First-principles data

PBEsol predicts that Ti2Cu3 (I4/mmm) ((001) biaxial strain, ε = -1%) has a D(E) averaged from about 0.2 eV below to about 0.2 eV above E_F of 0.905 states/eV per atom, a spin polarization around the Fermi energy of -2.98 %, a maximum spin magnetic moment on a single atom of 0.267 Bohr magnetons, an E_strained − E_unstrained of 0.936 meV atom⁻¹ and an average in-plane normal stress (+ tensile, − compressive) of -1.300 GPa.

PBEsol gives InCuS2 (R-3m) a mean atomic volume of 22.4 Å³/atom. In the lab, InCuS2 (I-42d) shows a volume of 21.04 Å³/atom (diffraction).

vdW-DF2 predicts that ordered Hf0.5Ti0.5NbO4 (P2/m) has a D(E) averaged from about 0.4 eV below to about 0.4 eV above E_F of 0.490 states/eV per atom, a spin polarization around the Fermi energy of 33.85 % and a maximum spin magnetic moment on a single atom of 0.570 Bohr magnetons.

MACE-MPA-0+D3(BJ) (machine-learned potential) gives Pt3SSe5 (P31m) (remark: doubtful: it relaxed to a cell whose proportions differ from the given one's by over 8%) a mean atomic volume of 19.9 Å³/atom.